Ruddlesden–Popper Cr3Sr4O10 was studied in r²SCAN+U, where its largest local moment equals 1.65 μB, its saturation magnetic polarisation Js equals 0.00 T and its E(lowest non-FM order) − E(FM) equals -66 meV per magnetic atom.

Within hybrid DFT (HSE06), RbNa2AuS2 in Pnnm is found to have a computed energy band gap of 3.23 eV.

SnLiN in P3m1, No. 156 was studied in vdW-DF-cx, where its enthalpy of formation equals -0.29 eV atom⁻¹.

Ag2NaSb in I-42d, No. 122 was studied in r²SCAN+rVV10, where its magnetization M equals 0.00 μB per atom.

Au2ScSi2 in I4/mmm, No. 139 was studied in DFT (r2SCAN), where its calculated density equals 9.36 g/cm^3, its E_coh equals 4.44 eV atom⁻¹ and its DOS at EF equals 0.25 per eV per atom.

Within DFT (r2SCAN), NaGaGe2O6 in C2/c is found to have an average volume per atom of 11.4 Å³/atom. Measurements on it find a volume of 11.46 Å³/atom (293 K, diffraction).

Within DFT (r2SCAN), OsB in P63/mmc is found to have an enthalpy of formation of 0.09 eV atom⁻¹.

Ti3Fe5O12 in P1, No. 1 was studied in r²SCAN+U, where its calculated density equals 4.87 g/cm^3 and its energy relative to the most stable decomposition products equals 13 meV per atom.

Within DFT (PBE), NiSn2 in Pa-3 is found to have a calculated density of 7.64 g/cm^3, an E_coh of 3.75 eV atom⁻¹ and a DOS at EF of 0.56 per eV per atom.

Within PET-MAD, harmonic, on a structure that the potential relaxed and DFT didn't, Ti2ThN4 in R-3m, No. 166 is found to have a frequency of the softest zone-centre optic mode with a machine-learning interatomic potential (negative when imaginary) of 118 cm⁻¹, a highest Γ-point phonon frequency without LO-TO splitting (machine-learning potential) of 801 cm⁻¹, a lowest phonon frequency at cell-doubling wavevectors from a machine-learning potential (negative if imaginary) of 42 cm⁻¹, a largest imaginary phonon frequency from a machine-learning potential (given as negative, 0 if none) of 0 cm⁻¹, a phonon ω_max (MLIP) of 802 cm⁻¹ and an average vibrational frequency calculated with a machine-learned force field of 369 cm⁻¹.

Li3AsSe4 in I-42m, No. 121 was studied in r²SCANh, where its computed minimum direct band gap equals 2.40 eV, its calculated density equals 3.59 g/cm^3 and its energy relative to the most stable decomposition products equals 12 meV per atom.

Within r²SCAN+D4, LiAsTeS in Cm, No. 8 is found to have an enthalpy of formation of -0.57 eV atom⁻¹.

Within DFT (r2SCAN), IrReO6 in R-3 is found to have a bulk modulus K of 64 GPa.

Rh8Li in P-3m1, No. 164 (no spin) was studied in DFT (r2SCAN), where its computed energy band gap equals 0.00 eV.

LiBi2OsO6 in R3 was studied in hybrid DFT (HSE06), where its enthalpy of formation equals -1.21 eV atom⁻¹.

RuAgLa2O6 in Pnnm, No. 58 was studied in DFT (r2SCAN), where its largest local moment equals 1.57 μB, its saturation magnetic polarisation Js equals 0.00 T and its E(lowest non-FM order) − E(FM) equals -3.3 meV per magnetic atom.

SrTl2O2F4 in Ccce, No. 68 was studied in hybrid DFT (HSE06), where its computed minimum direct band gap equals 1.46 eV.

Within r²SCAN+rVV10, copper hydroxyfluoride in Cc, No. 9 is found to have a calculated density of 4.21 g/cm^3 and an E_coh of 3.82 eV atom⁻¹.

Ti3BC in R-3m was studied in DFT (r2SCAN), where its calculated density equals 4.48 g/cm^3, its energy relative to the most stable decomposition products equals 51 meV per atom, its E_coh equals 6.33 eV atom⁻¹ and its DOS at EF equals 0.60 per eV per atom.

Within DFT (r2SCAN), VKBr2F in Pnma, No. 62 is found to have an enthalpy of formation of -2.05 eV atom⁻¹.

Within DFT (r2SCAN), PaNiSi in I41md is found to have a bulk modulus K of 156 GPa.

ordered Mg0.25Zn0.75Ir in P4/mmm, No. 123 was studied in DFT (r2SCAN), where its average volume per atom equals 13.8 Å³/atom.

MgSrGeF6 in Pmn21, No. 31 was studied in r²SCAN+rVV10, where its average volume per atom equals 14.0 Å³/atom.

LaNi3Mn4O12 in Im-3 was studied in DFT (r2SCAN), where its enthalpy of formation equals -1.98 eV atom⁻¹.